NaZnSb [P4/nmm]
functional: PBE
E_form: -0.32 eV atom⁻¹

Al2O8SbTa [P2]
functional: r2SCAN
electron effective mass m*: 0.81 m₀

GeSb4Si2 [P21/m]
functional: PBE
DOS near E_F (about ±0.4 eV): 0.354 states/eV per atom

cubic perovskite O3PbTi
functional: B3LYP
computed E_g: 3.11 eV

TlPO3 [P-421c], +1% uniaxial strain along [001]
functional: PBEsol
a: 7.556 Å
unit-cell edge length c: 11.18 Å
density: 5.895 g/cm³
average nearest-neighbor distance: 1.773 Å
minimum distance from P to its nearest neighbors: 1.498 Å
first-shell P bond distance (max.): 1.625 Å
lab value: unstrained TlPO3 (P-421c): a = 7.635, c = 11.087 Å

CaO
functional: r2SCAN+D3(BJ)
computed E_g: 4.18 eV
lab value: band gap = 6.9 eV (direct, from optical data)

MgSiP2 [P3m1]
functional: r2SCAN
lowest zone-centre optic mode frequency (negative when imaginary): 86.40 cm-1

PbCdTe2 [P3m1]
functional: PBEsol
hole conductivity effective mass (directional harmonic mean): 0.510 m₀

BaMnO3 [P63mc]
functional: r2SCAN
largest on-site spin moment: 2.780 μB
lab value: BaMnO3 (P63/mmc): ordered moment = 1.31 μB (for Mn, 1.7 K, neutron powder diffraction)

h-BN [P63/mmc], under biaxial strain of +1% in the (0001) plane
functional: LDA
remark: doubtful
hole conductivity effective mass (directional harmonic mean): 0.914 m₀

VBr2 [P-3m1], on the lattice of VI2
functional: PBEsol
largest on-site spin moment: 2.534 μB

CdGe7Mn2Ti2 [I-4m2]
functional: PBE
magnetization M: 0.00 μB/atom

B4CoMn [Pmm2], under biaxial strain of +1.2% in the (001) plane
functional: PBEsol
a: 2.843 Å
length of lattice vector b: 4.389 Å
unit-cell edge length c: 3.729 Å
density: 5.607 g/cm³
average nearest-neighbor distance: 1.885 Å
minimum distance from Mn to its nearest neighbors: 2.032 Å

Ni3Cu2Al5 [P4/mmm], +1.5% uniaxial strain along [110]
functional: PBE
average strain perpendicular to the loading direction: -0.472 %

Mo3Se4Te4Ti [Pm], under biaxial strain of -1.2% in the (001) plane
functional: rev-vdW-DF2
first-shell Ti bond distance (max.): 2.772 Å
lattice strain Δd/d_0 of the (001) planes: 1.043 %

ordered TaS0.75Se1.25 [Pm], under biaxial strain of -0.5% in the (001) plane
functional: PBE+D3(BJ)
energy difference ΔE with respect to the unstrained lattice: 0.972 meV per atom
direction-averaged in-plane stress σ_ip (positive for tension): -1.160 GPa

NbS4W [P-6m2]
functional: rev-vdW-DF2
atomic volume: 18.6 Å3/atom

Sb2S3, sheet, +2% uniaxial strain in its plane, at right angles to a shortest lattice vector
functional: PBEsol
conduction band minimum below the vacuum level: 4.22 eV

AlAs2In2P [P3m1]
functional: WC
computed direct band gap: 0.441 eV

Au5Sr [P6/mmm]
functional: PET-OMat-S (machine-learned potential)
lowest zone-centre optic mode frequency (negative when imaginary): 37.38 cm-1

Al2GeO6Zn [P-6m2], pressurized to 4.5 GPa
functional: r2SCAN+D3(BJ)
a: 3.108 Å
unit-cell edge length c: 11.85 Å
density: 4.821 g/cm³
average nearest-neighbor distance: 1.835 Å
minimum distance from O to its nearest neighbors: 1.795 Å
first-shell O bond distance (max.): 1.888 Å

beta-tridymite O2Si, under uniaxial strain of +1.6% in the [0001] direction
functional: Vashishta (force field)
atomic volume: 17.3 Å3/atom
lab value: unstrained O2Si (P63/mmc): volume = 15.23 Å³/atom (diffraction)

ordered Ge0.2Si0.8 [R3m], under biaxial strain of +2% in the (10-10) plane
functional: PET-OMAD-S (machine-learned potential)
energy difference ΔE with respect to the unstrained lattice: 8.586 meV per atom
direction-averaged in-plane stress σ_ip (positive for tension): 3.271 GPa

InGaN2 [P3m1]
functional: LAK
computed direct band gap: 1.018 eV
lab value: In0.5Ga0.5N (alloy, wurtzite, P63mc): band gap = 1.75 eV (film, 295 K, optical absorption)